crystal & space group & system & functional & remark & result & measured \\
\hline
TaCo3 & R-3m & uniaxially strained by +4.5% along [0001] & DFT (PBE) & - & N(E) within ~0.4 eV of E_F 1.196 states/eV per atom; strain energy per atom 27.27 meV per atom; uniaxial stress (tension positive) 16.07 GPa & - \\
beta-Cu2P2O7 & C2/m & +1% biaxial strain in the (100) plane & DFT (PBEsol) & not the ground state & N(E) within ~0.4 eV of E_F 0.184 states/eV per atom; spin polarisation near the Fermi level -16.48 %; largest on-site spin moment 0.593 Bohr magnetons; strain energy per atom 0.969 meV per atom; average in-plane stress (σ_xx + σ_yy)/2 (tensile > 0) 1.758 GPa & - \\
Li13Sn5 & P-3m1 & - & DFT (PBEsol) & - & N(E) within ~0.4 eV of E_F 0.186 states/eV per atom & - \\
cubic zirconium nitride & - & - & DFT (PBEsol) & - & N(E) within ~0.4 eV of E_F 0.315 states/eV per atom; G_VRH 164.1 GPa; VRH Young's modulus 409.4 GPa; Voigt-Reuss-Hill Poisson ratio ν_VRH 0.247; longitudinal acoustic velocity (polycrystalline average) 8.130 km s⁻¹; polycrystalline shear wave velocity 4.710 km s⁻¹ & shear modulus = 159 GPa (NaCl type), Young's modulus = 500 GPa (cubic), Poisson's ratio = 0.26 \\